DFT results

Q: What does PW91 give for a neutral Hf vacancy (site 2 of 2) in Hf2GeSiO8 [I-4] (24-atom cell)?
A: The calculated widest gap in the density of states around E$_F$ is 3.834 eV and the calculated energy of the lowest unoccupied state relative to the highest occupied state is 0.000 eV.

Q: What does DFT (PBE) give for the neutral Li interstitial (Li$_{\mathrm{i}}$) in MoSnCdO$_6$ [P312] (27-atom simulation cell)?
A: The calculated widest gap in the density of states around E$_F$ is 2.082 eV and the calculated energy of the lowest unoccupied state relative to the highest occupied state is 0.000 eV.

Q: What does HSEsol give for a Bi atom occupying a Sb lattice site (Bi$_{\mathrm{Sb}}$) in marcasite-type ruthenium diantimonide [Pnnm] (on 1 of 16 sublattice sites)?
A: The calculated widest gap in the density of states around E$_F$ is 0.447 eV and the calculated energy of the lowest unoccupied state relative to the highest occupied state is 0.447 eV.
Experiment gives undoped RuSb2 (marcasite, Pnnm) a band gap of 0.29 eV (single crystal, electrical resistivity).

Task: estimate the WC result for an O atom occupying a N lattice site (O$_{\mathrm{N}}$) in willemite-II trisilicon tetranitride (on 1 of 16 sublattice sites).
Answer: calculated widest gap in the density of states around E$_F$ 3.473 eV and calculated energy of the lowest unoccupied state relative to the highest occupied state 0.000 eV
Experiment gives undoped Si3N4 (amorphous) a band gap of 5.0 eV (298 K).

Task: estimate the HSE06 hybrid DFT result for a neutral O monovacancy (V$_{\mathrm{O}}$) (6-fold site) in double perovskite MoZnSr$_2$O$_6$ [I4/m] (30-atom simulation cell).
Answer: calculated widest gap in the density of states around E$_F$ 1.990 eV, calculated energy of the lowest unoccupied state relative to the highest occupied state 0.481 eV, net spin magnetic moment per cell 2 Bohr magnetons and maximum local spin moment 0.508 Bohr magnetons
As measured, undoped MoZnSr2O6 (I4/m) has a band gap of 2.7 eV (powder, diffuse reflectance).

Q: What does DFT (PBEsol) give for Al$_2$PAs [R3m] (+1.5% biaxial strain in the (0001) plane ({111} of the parent cubic lattice))?
A: The calculated widest gap in the density of states around E$_F$ is 1.295 eV and the calculated energy of the lowest unoccupied state relative to the highest occupied state is 1.295 eV.

Q: What does r2SCAN+D3(BJ) give for BiSbTe3 [P1]?
A: The calculated widest gap in the density of states around E$_F$ is 0.252 eV and the calculated energy of the lowest unoccupied state relative to the highest occupied state is 0.252 eV.

Q: What does DFT (PBEsol) give for Cd4SSe3 [Cm]?
A: The calculated widest gap in the density of states around E$_F$ is 0.613 eV and the calculated energy of the lowest unoccupied state relative to the highest occupied state is 0.613 eV.

Task: estimate the DFT (PBEsol) result for a Ge atom occupying an In lattice site (Ge$_{\mathrm{In}}$) in GaInPAs [P3m1] (on 1 of 9 sublattice sites).
Answer: calculated widest gap in the density of states around E$_F$ 0.287 eV and calculated energy of the lowest unoccupied state relative to the highest occupied state 0.000 eV

Task: estimate the HSE06@PBE result for a neutral In antisite on the Al site (In$_{\mathrm{Al}}$) in AlInLi$_2$S$_4$ [I-4] (32-atom simulation cell).
Answer: calculated widest gap in the density of states around E$_F$ 3.782 eV and calculated energy of the lowest unoccupied state relative to the highest occupied state 3.782 eV

Task: estimate the DFT (PBEsol) result for In$_4$P$_3$As [I-42m].
Answer: calculated widest gap in the density of states around E$_F$ 0.318 eV and calculated energy of the lowest unoccupied state relative to the highest occupied state 0.318 eV

Q: What does HSE06@PBE give for a neutral O monovacancy (V$_{\mathrm{O}}$) (site 2 of 2) in AlGaO$_3$ [R32] (40-atom simulation cell)?
A: The calculated widest gap in the density of states around E$_F$ is 3.526 eV and the calculated energy of the lowest unoccupied state relative to the highest occupied state is 3.526 eV.
When AlGaO3 (alloy, R-3c) is measured, the band gap is 6.45 eV (film, XPS energy-loss onset).

Task: estimate the r2SCANh+D4 result for an O atom occupying a Br lattice site (O$_{\mathrm{Br}}$) in Cd$_2$Cl$_3$Br [P3m1] (on 1 of 4 sublattice sites) (remark: doubtful).
Answer: calculated widest gap in the density of states around E$_F$ 2.273 eV

Q: What does HSE06@PBE give for MoWS$_4$ [R3m]?
A: The calculated widest gap in the density of states around E$_F$ is 1.326 eV and the calculated energy of the lowest unoccupied state relative to the highest occupied state is 1.326 eV.
Experimentally, Mo0.5W0.5S2 (R3m) has a band gap of 2.2 eV (nanostructure, 1 layer, 295 K, scanning tunnelling spectroscopy).

Task: estimate the PBE0 result for ZrHf$_3$O$_8$ [I-42m].
Answer: calculated widest gap in the density of states around E$_F$ 6.918 eV and calculated energy of the lowest unoccupied state relative to the highest occupied state 6.918 eV

Q: What does DFT (PBE) give for hexagonal zinc(II) sulfide?
A: The calculated widest gap in the density of states around E$_F$ is 2.304 eV and the calculated energy of the lowest unoccupied state relative to the highest occupied state is 2.304 eV.
In the lab, it shows a band gap of 3.91 eV (2H, 2 K, gap at Gamma).